Calculated properties

In the lab, unstrained Cu3N (Pm-3m) shows a volume of 13.87 Å³/atom (diffraction). cubic copper(I) nitride ((001) plane strained biaxially by +2.25%) was studied in DFT-HSE06, where its volume equals 14.4 Å³/atom. SnSc₂Sb in R-3m, rhombohedral was studied in DFT-PBEsol, where its volume equals 24.4 Å³/atom. SnPbTe₂ in R3m, rhombohedral (under uniaxial strain of +2.4% in the [1-100] direction) was studied in DFT (LDA), where its volume equals 32.7 Å³/atom. In experiments on unstrained CuScO2 (P63/mmc), the volume is 12.78 Å³/atom (11 K, diffraction). Within SevenNet-0 (machine-learned potential), hexagonal delafossite CuScO₂ (under uniaxial strain of -1% in the [1-100] direction) is found to have a volume of 13.0 Å³/atom. PbSi₄C₃Ge₂ in Cm, monoclinic was studied in DFT-HSE06 (remark: doubtful), where its theoretical band gap equals 0.22 eV. Experimentally, SnSe (Fm-3m) has a volume of 27.27 Å³/atom (diffraction). Within CHGNet 0.3.0 (machine-learned potential), SnSe (tin monoselenide) in I4/m, tetragonal (remark: doubtful: it relaxed to a cell whose proportions differ from the given one's by over 8%) is found to have a volume of 33.5 Å³/atom. Within DFT-HSE06, Sn₂PbCd₃Se₄Te₂ in C2, monoclinic (remark: doubtful) is found to have a hole mass (harmonic mean over directions) of 0.193 m_e. Hg₂PbSrO₂S₂ in P3m1, trigonal was studied in rVV10, where its bulk modulus equals 60 GPa. AuYS₂ in P2/m, monoclinic was studied in DFT-PBEsol (remark: doubtful), where its static dielectric constant equals 20.1. Within r2SCAN+D3(BJ), MgSnO₃ (magnesium metastannate) in P2₁/m, monoclinic ((001) biaxial strain, ε_∥ = +3%, ε_⊥ = 0) is found to have a lowest optical phonon at the zone centre (negative if imaginary) of 82.97 cm⁻¹. Within DFT (LDA), MnTiTe₄ in P-3m1, trigonal ([11-20]–[0001] shear strain: +2.25%) is found to have a net magnetic moment of 0.38 μB/atom. Hg4Se3Te in R3m was studied in DFT-PBEsol, where its formation energy equals -0.18 eV/atom. Within HSEsol, FeTa₂ in P-3m1, trigonal (P = 2.5 GPa) (remark: without LO-TO splitting) is found to have a highest zone-center phonon frequency of 258 cm-1. Within DFT-r2SCAN, Cu₂BaTe₂ in P-3m1, trigonal (keeping the SrCu₂Te₂ lattice) (remark: without LO-TO splitting) is found to have a highest zone-center phonon frequency of 163 cm-1. AuAsO₄ in I-4, tetragonal was studied in DFT-PBEsol, where its long-wavelength refractive index (mean over directions) equals 2.267 and its birefringence (extraordinary less ordinary index) equals -0.544. Cu₄PtHf in F-43m, cubic was studied in SCAN, where its formation energy equals -0.46 eV/atom. NaBSiS₄ in I-4, tetragonal was studied in DFT-PBEsol, where its elastic constant C13 equals 32.79 GPa, its elastic constant C33 equals 53.11 GPa, its elastic constant C44 equals 22.25 GPa and its longitudinal speed of sound in a polycrystal equals 5.572 km/s. Within DFT-PBEsol, Ta5Sn in Cmmm is found to have a longitudinal speed of sound in a polycrystal of 4.267 km/s, a transverse speed of sound in a polycrystal of 2.071 km/s and an elastic Debye temperature of 263.9 K. Within DFT (LDA), Te₂Se in P6₃mc, hexagonal (under uniaxial strain of +1% in the [1-100] direction) is found to have an energy relative to the unstrained cell of 0.446 meV/atom and a uniaxial stress, positive in tension of 0.495 GPa. Within DFT-HSE06, BiCdSrF in P4/nmm, tetragonal (under uniaxial strain of +2% in the [110] direction) is found to have a theoretical smallest direct gap of 0.879 eV, an energy relative to the unstrained cell of 1.259 meV/atom and a uniaxial stress, positive in tension of 0.802 GPa. Within DFT-HSE06, WV in Pm-3m, cubic is found to have a density of states within about 0.4 eV of the Fermi level of 0.737 states/eV per atom. Within HSE06+D3(BJ), As3PSe6 in Pm is found to have a formation energy of -0.06 eV/atom. Al₄WTi₃ in C2, monoclinic was studied in DFT-PBEsol, where its density of states within about 0.2 eV of the Fermi level equals 0.827 states/eV per atom, its shear modulus (Hill average) equals 47.34 GPa, its Young's modulus (Hill average) equals 127.5 GPa, its Poisson's ratio (Hill average) equals 0.346, its longitudinal speed of sound in a polycrystal equals 5.884 km/s and its transverse speed of sound in a polycrystal equals 2.854 km/s. WYMgSrO₆ in Cm, monoclinic was studied in DFT-HSE06, where its lowest optical phonon at the zone centre (negative if imaginary) equals 116.3 cm⁻¹. Ca3Be2Cu2As4 in P-3m1 was studied in DFT-r2SCAN, where its volume equals 19.1 Å³/atom. Within HSE12s, AuCu2 in C2/m is found to have a volume of 14.1 Å³/atom. ZnCd₂Te₃ in P3m1, trigonal ((0001) plane strained biaxially by +1%) was studied in DFT-HSE06, where its lattice constant a equals 4.583 Å, its lattice constant c equals 11.09 Å, its density equals 5.539 g/cm³, its mean distance to the nearest neighbour equals 2.760 Å, its shortest distance from Zn to its first shell of neighbours equals 2.663 Å and its longest distance from Zn to its first shell of neighbours equals 2.757 Å. Within r2SCAN+SOC, ZnHgCd₄Te₆ in P3m1, trigonal is found to have a mean electron effective mass of 0.06 m_e. In the lab, BaZn2P2 (I4/mmm) shows a volume of 21.37 Å³/atom (diffraction). BaZn2P2 in P-3m1 was studied in PET-OMat-S (machine-learned potential), where its volume equals 22.7 Å³/atom. Ga₄In₂As₃Sb₃ in P3m1, trigonal was studied in DFT-HSE06, where its theoretical band gap equals 0.16 eV. MoVSi₄ in C2/m, monoclinic was studied in DFT-HSE06, where its bulk modulus equals 211 GPa. Within DFT-r2SCAN, Sn3AuN in Pm-3m is found to have a density of 9.132 g/cm³, a mean distance to the nearest neighbour of 2.539 Å, a lattice constant a of 4.689 Å and a mean distance from the Sn site to its 2 nearest neighbours of 2.345 Å.